[PBEsol] Ag₂Al₂S₃Se in C2: static permittivity = 8.7
[r²SCAN+D4] Ag₃Ga₂InO₆ in C2/m (remark: doubtful): static permittivity = 10.0
[PBEsol] ScBiSbInO6 in R3, at 4 GPa: static permittivity = 31.8
[PBEsol] CdLiNbPt in F4̄3m (remark: doubtful): static permittivity = 38.3
[r2SCAN] LaLuO₆Y₂ in Pm: static permittivity = 20.2
[PBEsol] thallium niobate (TlNbO₃) in R3m: static permittivity = 36.0
[PBEsol] F₆PbPd in R3̄, (0001)-plane biaxial strain: -2%: static permittivity = 9.9
[r2SCAN] Cd₄MgS₂Se₃ in Imm2, (001)-plane biaxial strain: +3%: static permittivity = 9.3
[r2SCAN] La₂MgO₆Ti in C2/m, under uniaxial strain of +1.2% in the [001] direction: static permittivity = 36.0 [experimental value: unstrained La2MgO6Ti (P21/c): static permittivity = 27.6 (powder, microwave resonator)]
[r²SCAN+D3(BJ)] Bi2ScAlO6 in R3, +0.75% biaxial strain in the (0001) plane: static permittivity = 44.6
[PBEsol] CaO₆PbSrZr in R3, under uniaxial strain of -1.6% in the [11̄00] direction: static permittivity = 21.2
[PBEsol] CsLaSe₂ in P3̄m1: static permittivity = 13.3
[r2SCAN] GeN₄Sc₂Zn in I4̄, (110)-plane biaxial strain: +1.6%: static permittivity = 12.0
[PBEsol] In₂MgS₃Se in P1: static permittivity = 9.1
[PBEsol] AlAs₄Ga₄N in P1 (remark: doubtful): static permittivity = 16.0
[PBEsol] C₃Si₂Ti in I4̄m2 (remark: doubtful): static permittivity = 16.3
[r2SCAN] AlCs₃H₃Sb₃Sc₂ in R3: static permittivity = 9.5
[r2SCAN] RbS₂Sc in P6₃/mmc: static permittivity = 13.0
[PBEsol] Al₄BGa₃N₈ in P3m1: static permittivity = 12.8
[r2SCAN] B₂O₆PbSi in R3̄: static permittivity = 15.9
[r2SCAN] Ga₂MgSe₂Te₂ in P1: static permittivity = 9.6
[PBEsol] silica (SiO₂) in C222₁: static permittivity = 4.0 [experimental value: SiO2 (amorphous): static permittivity = 3.9 (298 K)]
[PBEsol] BLi₂N₂Na in I4/mmm: static permittivity = 14.5
[r2SCAN] Br₂CsI₄In₂Y in P1: static permittivity = 11.8
[PBEsol] Na2TaBiO6 in R3, +1.6% biaxial strain in the (0001) plane: static permittivity = 68.1
[PBEsol] AgMgRbTe₂ in I4̄m2: static permittivity = 11.5
[PBEsol] CsRb3Br3I in Amm2: static permittivity = 5.9
[r2SCAN] Be₂F₅Rb in C2, +1.5% shear, axes [010] and [100]: static permittivity = 4.5
[PBEsol] Ba₄BrHN₂ in R3̄m, (0001)-plane biaxial strain: +0.75% (remark: doubtful): static permittivity = 98.1
[r2SCAN] orthorhombic AgCNS, (001)-plane biaxial strain: -3%: static permittivity = 7.6
[r2SCAN] Ga₂InN₄Y in I4̄: static permittivity = 11.8
[PBEsol] PbS₂SeTeZn₃ in Pm: static permittivity = 13.4